DFT results

- NpH2 (Fm-3m): DFT-HSE06 (remark: not the ground state) net moment 1.18 μB/atom
- L12 SnNi3 (Pm-3m): DFT-PBEsol volume 12.4 Å³/atom; vs lab value: volume 13.03 Å³/atom (diffraction)
- PbAg2GeO4 (I222): DFT-HSE06 computed band gap 1.99 eV
- hexagonal Fe3Mn (P63/mmc): OFR2 density of states within about 0.2 eV of the Fermi level 1.115 states/eV per atom, largest spin moment on one atom 0.000 μB
- triclinic C6H6N2O2Te (P-1), at 2 GPa: r2SCAN+D4+SOC (remark: doubtful) hole mass (harmonic mean over directions) 1.829 m_e
- CdO (P63/mmc): PET-MAD-S 1.6 (machine-learned potential) volume 13.0 Å³/atom; vs lab value: CdO (Fm-3m): volume 12.94 Å³/atom (diffraction)
- monoclinic C10H10F6IN2P (C2/m): r2SCAN+D3(BJ) volume 11.8 Å³/atom; vs lab value: volume 12.51 Å³/atom (240 K, diffraction)
- PdFe2B (Cmcm): PET-OMat-S (machine-learned potential) bulk modulus 180 GPa
- orthorhombic ordered Mg0.25Cd0.5Zn0.25O (Pmm2): r2SCAN+rVV10 computed band gap 0.00 eV
- monoclinic ordered Hf0.5Zr0.5SnSeTe3 (Pm): rev-vdW-DF2 energy of formation -0.52 eV/atom
- trigonal CV2 (P-3m1): PBEsol+DMFT largest lasting moment of a d shell in the paramagnet 0.101 μB, largest instantaneous moment of a d shell 1.770 μB, mass enhancement of the quasiparticles 1.210
- CsCl-type BaO: DFT-PBEsol hole mass (harmonic mean over directions) 0.837 m_e